Simulation summary

[r²SCAN+rVV10] Pt2Y2AsSb [R3m]: volume = 23 Å³ per atom
[PBEsol] NaFeO2 (sodium ferrite) [C2/m]: volume = 10 Å³ per atom [experimental value: NaFeO2 (Pna21): volume = 13.60 Å³/atom (diffraction)]